Computed values

C1 O2 (P42/mnm), under an applied pressure of 1.5 GPa by DFT (LDA) (remark: doubtful) => directional harmonic mean hole mass ⟨1/mh*⟩⁻¹ 2.323 m0
Al1 Ga4 In1 N6 (Cmmm), -0.8% [001] uniaxial strain by evGW0@r2SCAN => calculated band gap 1.31 eV
Cd1 Hg2 S4 Zn1 (P3m1) by HSE03 => atomic volume 24.5 Å³ per atom
As2 S3 (P-1), +1.5% [010] uniaxial strain by GLLB-SC => calculated minimum direct band gap 3.485 eV; vs measured: unstrained As2 S3 (phase not stated): smallest direct gap 2.9 eV (single crystal, optical absorption and reflectivity)
fergusonite LaNbO4 (C2/c) by hybrid DFT (HSE06) (remark: doubtful: the cell's symmetry or starting geometry may have kept it from a lower structure) => me* 1.99 m0
C6FI2N3O6 (C2), +1% uniaxial strain along [001] by PET-MAD-S 1.6+D3(BJ) (machine-learned potential) => atomic volume 16.3 Å³ per atom
Ca1 O6 Se1 Ti1 (P-31c) by MGGAC => directional harmonic mean hole mass ⟨1/mh*⟩⁻¹ 4.325 m0
Fe1 Pd4 Ta1 (Cmmm) by DFT (r2SCAN) => electronic density of states near the Fermi level (within about 0.4 eV) 0.573 states/eV per atom, largest atomic spin magnetic moment 2.826 Bohr magnetons
delafossite AgInO2 (R-3m), -1% biaxial strain parallel to (11-20) by hybrid DFT (HSE06) => a 3.283 Å, unit cell dimension c 18.71 Å, mass per unit volume 7.198 g/cm3, mean NN distance 2.090 Å, shortest In nearest-neighbour distance 2.165 Å, largest In–ligand distance in the first coordination shell 2.182 Å; vs measured: unstrained AgInO2 (3-layer polytype, R-3m): a = 3.276, c = 18.875 Å (powder X-ray diffraction)
O6 Sr3 W1 (Fm-3m), under an applied pressure of 3 GPa by DFT (r2SCAN) => atomic volume 15.1 Å³ per atom
Al2 Cr1 Ge1 (I4/mmm), under an applied pressure of 20 GPa by DFT-PBEsol => electronic density of states near the Fermi level (within about 0.4 eV) 0.579 states/eV per atom, largest atomic spin magnetic moment 1.500 Bohr magnetons, MAE (positive for easy axis) 0.011 meV atom⁻¹, Ku 0.136 MJ/m³, atomic orbital magnetic moment (most magnetic element) -0.016 Bohr magnetons
kyanite (Al2SiO5) (P-1), (100) in-plane biaxial strain of -3.6%, no out-of-plane cell relaxation by DFT (r2SCAN) => directional harmonic mean hole mass ⟨1/mh*⟩⁻¹ 1.988 m0, energy difference ΔE with respect to the unstrained lattice 40.65 meV atom⁻¹, average in-plane stress (σxx + σyy)/2 (tensile > 0) -20.57 GPa
CoPdNi3 (Imm2), -1.2% uniaxial strain along [001] by DFT-PBEsol => atomic volume 11.3 Å³ per atom
O1 Sn1 (Pca21), +1.5% [100] uniaxial strain by r2SCAN+rVV10 => largest O–ligand distance in the first coordination shell 2.125 Å, avg. transverse strain εT -0.112 %
Fe1 Ni1 Pt6 (P4/mmm), +1.5% biaxial strain parallel to (001) by DFT (r2SCAN) => electronic density of states near the Fermi level (within about 0.4 eV) 1.000 states/eV per atom, spin polarization ratio near the Fermi energy -22.03 %, largest atomic spin magnetic moment 3.501 Bohr magnetons
Fe1 In1 Lu2 (P4/mmm), in the unit cell of Sc2FeIn by DFT-PBEsol => mean NN distance 2.791 Å, average distance from the Lu site to its 13 nearest neighbors 2.980 Å